Calculated properties

## ScCdAlO4 [R3m, no. 160]
PBE results
calculated band-gap energy: 2.10 eV

## AlN, (0001)-cut slab, thickness ≈ 15 Å, In substituted for the outermost Al
HSE06@PBE results
calculated band-gap energy: 1.05 eV

## rock-salt CaSe [Fm-3m], (001) surface, 5.9 Å film
HSE06@PBE results
calculated band-gap energy: 3.57 eV
measured: bulk CaSe (Fm-3m): band gap = 3.85 eV

## NbWGe2Si2, (100)-cut slab, film thickness ~12 Å, plane indexed on the ordered lattice, Hf replacing the outermost Ge atoms
PBEsol results
calculated band-gap energy: 0.00 eV

## ordered Ge0.25Si0.75 [R3m, no. 160]
AM05 results
calculated band-gap energy: 0.46 eV

## InAl2Sb3 [I-4m2], (100) surface, 11.1 Å film
WC results
calculated band-gap energy: 0.53 eV

## WS2 [P6_3/mmc, no. 194]
PBE0@PBE results
calculated band-gap energy: 2.00 eV
measured: band gap = 1.35 eV (indirect)

## K2PtC2 [P-3m1, no. 164], (11-20) surface, 12.7 Å thick layer
HSE06@PBE results
calculated band-gap energy: 1.14 eV

## SbGaSe2Te [R3m], sheet, 2 layers
revPBE+D3(BJ) results
calculated band-gap energy: 0.00 eV

## LiZn [Pm-3m, no. 221], (110) surface, 4.3 Å thick layer
PBE+D3 results
calculated band-gap energy: 0.00 eV

## HfSSe [P2_1/m, no. 11]
HSEsol results
calculated band-gap energy: 1.13 eV

## HfSnO4 [Cmmm, no. 65], (100) surface, 10.3 Å thick layer
HSE06@PBE results
calculated band-gap energy: 2.66 eV

## HfZr3Se4S4 [C2, no. 5]
PBEsol results
calculated band-gap energy: 0.16 eV

## ZrSiC2 [R3m, no. 160]
HSE06 results
calculated band-gap energy: 1.71 eV

## Ta3Ge5Si [C2, no. 5]
PBE results
calculated band-gap energy: 0.00 eV

## FeMoSi2 [P2_1, no. 4], (001) surface, 14.0 Å thick layer
PBEsol results
calculated band-gap energy: 0.00 eV

## Li2TiF6 [P4_2/mnm, no. 136]
HSE06 results
calculated band-gap energy: 6.67 eV

## ferroelectric LiNbO3 [R3c, no. 161], (11-20) surface, 5.1 Å thick layer
PBEsol results
calculated band-gap energy: 3.60 eV
measured: bulk LiNbO3 (R3c): band gap = 4.0 eV (approximate value)

## GaTe, two-dimensional (2D) nanosheet
HSE06@PBE results
calculated band-gap energy: 2.20 eV

## rutile GeO2, (110) surface, 15.7 Å thick layer
HSE06@PBE results
calculated band-gap energy: 3.15 eV
measured: bulk GeO2 (rutile, P42/mnm): band gap = 4.68 eV (10 K, optical absorption)

## CdPbO2 [P2_1/m, no. 11], (010) surface, 4.0 Å thick layer
HSE06@PBE results
calculated band-gap energy: 3.43 eV

## MgSiP2 [Pna2_1, no. 33], (010) surface, 12.1 Å thick layer
HSE06 results
calculated band-gap energy: 2.43 eV
measured: bulk MgSiP2 (chalcopyrite, I-42d): band gap = 2.34 eV (UV-vis-NIR transmittance)

## rock salt LiH, (110) surface, 5.7 Å thick layer
r2SCAN results
calculated band-gap energy: 3.91 eV

## Na3LiBr2Cl2 [Cmm2, no. 35]
HSE06@PBE results
calculated band-gap energy: 5.39 eV